Formula	Space group	System	experimental value	Functional	Remark	Result
Cd4SiS6	Cc	+3% shear strain between [010] and [001]	unstrained Cd4SiS6 (monoclinic, Cc): band gap = 2.75 eV	PBE+D3(BJ)	-	calculated Eg^dir 1.533 eV
ordered Si₁.₅Ge₁.₅N₄	No. 6	biaxially strained by -0.75% in the (001) plane	-	GGA-PBEsol	-	lattice parameter a 7.757 Å; unit-cell edge length b 2.972 Å; c-axis lattice parameter 7.864 Å; D_calc 4.353 g cm⁻³; nearest-neighbor distance averaged over all atoms 1.758 Å; minimum first-shell coordination distance d_min of N 1.720 Å
MnTe₂Zn	No. 160	-	-	GGA-PBEsol	not the ground state	net magnetic moment μ 1.24 μB/atom
Se₄TaW	No. 187	-	-	optB88-vdW	-	ΔHf -0.68 eV per atom
Hf₅N₆Zr	No. 187	biaxially strained by -2% in the (0001) plane	-	rev-vdW-DF2	-	electronic DOS in a window of about ±0.4 eV centered on the Fermi energy 0.271 states/eV per atom
Nb₃Si₃Ti₂	No. 193	-	-	PET-OMAD-S (machine-learned potential)	-	atomic volume 15.4 Å³/atom
GaO₆Sc₃	No. 146	biaxially strained by -0.5% in the (0001) plane	-	PET-OMat-S (machine-learned potential)	-	atomic volume 11.4 Å³/atom
Br₂CsISn perovskite	No. 123	+1% [110] uniaxial strain	-	r²SCAN	-	atomic volume 42.9 Å³/atom
Al₂BrCl₂P	No. 10	[001]–[010] shear strain: +4.5%	-	HSEsol	doubtful: the cell may not be fully relaxed	calculated Eg^dir 2.656 eV
As₄Fe₄RbSr	No. 12	-	-	GGA-PBE	-	net magnetic moment μ 0.18 μB/atom
InGaAlP3	Imm2	+1% biaxial strain in the (001) plane	-	r²SCAN	-	hole effective mass (harmonic mean over directions) 0.265 mₑ
NiO₄W	No. 13	+1.2% [100] uniaxial strain	unstrained NiO4W (P2/c): ordered moment = 2.25 μB (single crystal, for Ni, single-crystal neutron diffraction)	BLYP	-	highest spin moment of any atom 1.556 μB
NbNi₃	No. 221	at 7.5 gigapascals	NbNi3 (Pmmn) at ambient pressure: volume = 12.44 Å³/atom (diffraction)	r²SCAN	-	atomic volume 11.9 Å³/atom
GePdPt₇Si₇	No. 6	-	-	r²SCAN	-	minimum first-shell coordination distance d_min of Si 2.405 Å; longest Si–X distance (X = first-shell neighbor) 2.908 Å
HgInO2	P4mm	-	-	r2SCAN+D4	doubtful	mean Fermi speed 4.644 10⁵ m/s
vacancy-ordered double perovskite Cl₆Cs₂Pt	No. 225	-	optical gap = 2.16 eV (powder)	GGA-PBEsol	-	calculated Eg^dir 1.951 eV